Computed values

Formula & Symmetry & Case & Method & Remark & Result & measured \\
\hline
TlAlF4 & I4/mcm & +0.75% biaxial strain in the (110) plane & PET-OMat-S (machine-learned potential) & - & volume 15 Å³/atom & unstrained TlAlF4 (I4/mcm): volume = 14.11 Å³/atom (diffraction) \\
LuAlO3 & R-3c & - & DFT-PBEsol & - & computed band gap 5.1 eV & - \\
Mo-Ir-Co-Ni compound MoIrCoNi & Pmmm & keeping the NbIrCoNi lattice & DFT-PBE & - & magnetic moment 0.1 μB/atom & - \\
In2Sb2SeSTe4 & Imm2 & - & DFT-PBEsol & - & formation energy -0.1 eV/atom & - \\
Sr2TiRuO6 & P4/mmm & - & DFT-r2SCAN & - & volume 12 Å³/atom & - \\
lanthanum scandium aluminum oxide La2ScAlO6 & P4/mmm & keeping the La2FeAlO6 lattice & DFT-PBE & - & mean distance to the nearest neighbour 2.035 Å; mean distance from the Sc site to its 6 nearest neighbours 1.955 Å & - \\
Zn3STe2 & C222 & biaxial ε_∥ = -1.2%, (001) plane & DFT-PBEsol & - & computed band gap 1.1 eV & - \\
ordered W0.5Mo0.5Se2 & - & 2D sheet & optB88-vdW & - & hole mass (harmonic mean over directions) 0.556 m_e & - \\
B2 lead selenide & - & - & rev-vdW-DF2 & - & volume 27 Å³/atom & PbSe (Fm-3m): volume = 28.71 Å³/atom (diffraction) \\
strontium lead vanadium oxide SrPb2V6O18 & R3m & - & DFT-r2SCAN & - & magnetic moment 0.0 μB/atom & - \\
NbW2S3Se3 & - & 2D sheet & DFT-PBEsol & - & lattice constant a 3.274 Å; lattice constant b 16.97 Å; mean distance to the nearest neighbour 2.442 Å; height between the outermost atoms 3.465 Å & - \\
tungsten molybdenum rhenium sulfide W2MoReS8 & P3m1 & - & GFN1-xTB (tight binding) & doubtful: it relaxed to a cell whose proportions differ from the given one's by over 8% & density of states within about 0.4 eV of the Fermi level 0.209 states/eV per atom & - \\
zirconium monosilicide & Cmmm & - & DFT-PBEsol & - & volume 18 Å³/atom & ZrSi (Cmcm): volume = 17.49 Å³/atom (diffraction) \\
MgZnO2 & R-3m & - & MACE-MPA-0 (machine-learned potential) & - & shear modulus (Hill average) 76.31 GPa; Young's modulus (Hill average) 197.6 GPa; energy relative to the Pmn21 structure 34.44 meV/atom & - \\
chromium gallium boride Cr3GaB4 & Pmmm & biaxial ε_∥ = +2.4%, (001) plane & revTPSS & - & density of states within about 0.2 eV of the Fermi level 0.554 states/eV per atom; energy relative to the unstrained cell 16.16 meV/atom; mean in-plane stress, positive in tension 12.39 GPa & - \\
tantalum disulfide & - & 2D sheet, +1% in-plane biaxial strain & DFT-r2SCAN & without LO-TO splitting & highest zone-center phonon 396 cm-1 & - \\
Ge3C & P-4m2 & - & revPBE & without LO-TO splitting & highest zone-center phonon 534 cm-1 & - \\
BaSrHfTiO6 & Pmm2 & - & GW (G0W0 from PBE) & - & computed band gap 4.3 eV & - \\
lead vanadium germanide PbV5Ge6 & P3m1 & - & DFT-PBEsol & doubtful: the cell's symmetry or starting geometry may have kept it from a lower structure & density of states within about 0.4 eV of the Fermi level 0.982 states/eV per atom; spin polarisation near the Fermi level 28.16 %; largest spin moment on one atom 1.417 μB & - \\
BiVSe4 & Cmcm & on the lattice of BiPSe4 & DFT-PBE & doubtful: the gap is so narrow that the bands may be crossed or inverted & computed band gap 0.1 eV & - \\
LiAuSb & F-43m & +1.5% uniaxial strain along [110] & DFT-r2SCAN & - & volume 22 Å³/atom & - \\
Sn2PtTe3S2Se & P3m1 & - & PBE+D3(BJ) & - & density of states at the Fermi level 0.321 states/eV per atom & - \\
smithsonite (zinc carbonate) & R-3c & - & DFT-r2SCAN & doubtful & volume 9 Å³/atom & volume = 9.39 Å³/atom (diffraction) \\
ordered Si3.5Ge0.5C3 & R3m & - & r2SCAN+rVV10 & - & density of states within about 0.4 eV of the Fermi level 0.114 states/eV per atom & - \\
CsRbPb2Sn2O7 & P3 & uniaxial [1-100] strain of +3% & DFT-PBEsol & doubtful: the cells may differ in a second way, such as a distortion that only some of them made, so their differences needn't come from the stated change & computed smallest direct gap 2.702 eV & - \\
gallium aluminum indium phosphide Ga6AlInP8 & Pm & uniaxial [010] strain of -0.8% & DFT-PBE & - & electron effective mass 0.12 m_e & - \\
Ga2PAs & P3m1 & - & WC & - & computed smallest direct gap 0.605 eV & GaP0.5As0.5 (alloy, F-43m): smallest direct gap = 2.04 eV (polycrystal, 1e+17 carriers per cm³, 300 K, electroreflectance) \\
yttrium scandium indium nitride YScInN3 & P3m1 & +3% biaxial strain in (0001), no Poisson relaxation & DFT-HSE06 & - & computed band gap 2.3 eV & - \\
Hf3ZrCN3 & Pm & +0.8% uniaxial strain along [100] & DFT-PBEsol & - & lattice constant a 5.471 Å; lattice constant b 3.152 Å; lattice constant c 5.449 Å; density 12.03 g/cm³; mean distance to the nearest neighbour 2.261 Å; shortest distance from C to its first shell of neighbours 2.253 Å & - \\
Li3YBr6 & Fm-3m & - & DFT-PBEsol & - & volume 30 Å³/atom & - \\
BiSbTe3 & Cm & ordered Cm structure with 56% unlike-atom pairs & PBE+D3(BJ) & - & density 7.274 g/cm³; mean distance to the nearest neighbour 3.053 Å; lattice constant a 20.24 Å; lattice constant b 4.327 Å; lattice constant c 14.16 Å; β of the conventional cell 128.0 ° & - \\
ordered ZnSe0.5Te0.5 & Pm & - & Stillinger-Weber (force field) & - & energy relative to the Pm order with 56% unlike pairs 0.678 meV/atom & - \\